Calculated properties

Task: estimate the DFT (PBE) result for a 2D form of GeI2.
Answer: lowest zone-centre optic mode frequency (negative when imaginary) 65.37 cm⁻¹

Task: estimate the DFT-LDA result for hexagonal ReS2Te2W [P-6m2] (remark: doubtful: it includes the strain energy of another functional's geometry).
Answer: heat of formation -0.38 eV atom⁻¹

In the lab, unstrained Cu2MnSn (Fm-3m) shows a net moment of 1.03 μB/atom.
Q: What does DFT (PBEsol) give for orthorhombic Cu2MnSn [Ama2] (ε_[100] = +1%, uniaxial) (remark: not the ground state)?
A: The magnetization M is 0.68 μB per atom.

Task: estimate the BLYP result for orthorhombic Si4TaTi2Zr [Pmmm] ((100) biaxial strain, ε∥ = -3.6%, ε⊥ = 0).
Answer: DOS within ~0.2 eV of EF 0.508 states/eV per atom

Q: What does PET-MAD-S 1.6 (machine-learned potential) give for cubic Ba6FIn2N [Fm-3m] (ε_[001] = -2.4%, uniaxial)?
A: The strain energy per atom is 3.008 meV/atom and the uniaxial stress (tension positive) is -1.212 GPa.

Task: estimate the SevenNet-l3i5 (machine-learned potential) result for Ga3As2Sb [Cm].
Answer: mean atomic volume 25.6 Å3/atom

Q: What does PET-OMat-S (machine-learned potential) give for monoclinic Co4Ni3Si4Ti [Pm]?
A: The mean atomic volume is 11.3 Å3/atom.

In experiments on BaO3Ti (R3m), a = 5.655, c = 6.955 Å (diffraction). In experiments on BaO3Ti (tetragonal, P4mm), the density is 6.02 g/cm³ (calculated from crystal structure).
Q: What does DFT (PBE) give for rhombohedral BaO3Ti [R3m]?
A: The volumetric mass density is 5.748 g/cm³, the nearest-neighbor distance averaged over all atoms is 2.055 Å, the cell parameter a is 5.739 Å, the unit-cell parameter c is 7.086 Å and the smallest separation between any titanium atom and another atom is 1.870 Å.

Task: estimate the DFT (PBEsol) result for orthorhombic Hf2NbSi4Ti [Pmmm].
Answer: heat of formation -0.52 eV atom⁻¹

Q: What does r²SCAN+rVV10 give for a 2D form of Pt2S2SeSnTe3 (uniaxial strain εxx = -2.4%, x ∥ shortest lattice vector) (remark: doubtful)?
A: The conduction band minimum below the vacuum level is 4.26 eV.

Experimentally, As3Cd2I (C2/c) has a volume of 26.35 Å³/atom (diffraction).
Task: estimate the PET-OMat-S (machine-learned potential) result for monoclinic As3Cd2I [C2/c].
Answer: mean atomic volume 28.2 Å3/atom

Task: estimate the DFT (PBEsol) result for a 2D form of CoI2O2Sr2.
Answer: magnetization M 0.34 μB per atom

Task: estimate the HSE06 hybrid DFT result for trigonal AlB5N4P2 [P3m1].
Answer: computed direct gap Eg,dir 1.528 eV

Q: What does DFT (PBEsol) give for tetragonal AsBiIn2 [P-4m2] (remark: without LO-TO splitting)?
A: The top zone-centre optical mode is 152 cm⁻¹.

Q: What does PET-OMat-S (machine-learned potential) give for trigonal ordered AlAs0.5Sb0.5 [P3m1] (ε_[1-100] = +4.5%, uniaxial) (remark: without LO-TO splitting)?
A: The top zone-centre optical mode is 338 cm⁻¹.

Task: estimate the r2SCAN meta-GGA result for trigonal ordered Hg0.5Mg0.5S [P3m1].
Answer: average electron effective mass 0.13 m₀

Q: What does DFT (PBE) give for a 2D form of CoMoS2Se2 (uniaxial strain of -1.5% in the sheet plane, transverse to the shortest primitive vector)?
A: The work function φ is 4.89 eV.

Q: What does DFT (PBE) give for cubic BFe3Ti3 [Fd-3m]?
A: The computed gap between occupied and unoccupied bands at the sampled k-points (may overestimate the band gap, reported as 0 below 0.1 eV) is 0.00 eV.

Task: estimate the DFT (PBEsol) result for tetragonal CoGa5Lu [P4/mmm].
Answer: DOS within ~0.2 eV of EF 0.296 states/eV per atom

Q: What does r²SCAN+D3(BJ) give for In3Ga2AlP6 [Cm]?
A: The mh* (harmonic average over directions) is 0.287 m₀.

Task: estimate the DFT (PBE) result for SiGe [Pmma] (+1.2% biaxial strain in the (100) plane).
Answer: lowest zone-centre optic mode frequency (negative when imaginary) 101.2 cm⁻¹

Task: estimate the DFT (PBEsol) result for orthorhombic CMoSnZr [Pmm2].
Answer: DOS within ~0.2 eV of EF 0.894 states/eV per atom and average electron speed at the Fermi level 3.022 10⁵ m/s

Q: What does mBJ give for Cd5S4Se [R3m] (at 6 GPa)?
A: The average electron effective mass is 0.23 m₀.

Task: estimate the DFT (PBEsol) result for orthorhombic Ag3NaS2 [Ibam] (using the Ag3CuS2 cell parameters).
Answer: average electron effective mass 0.33 m₀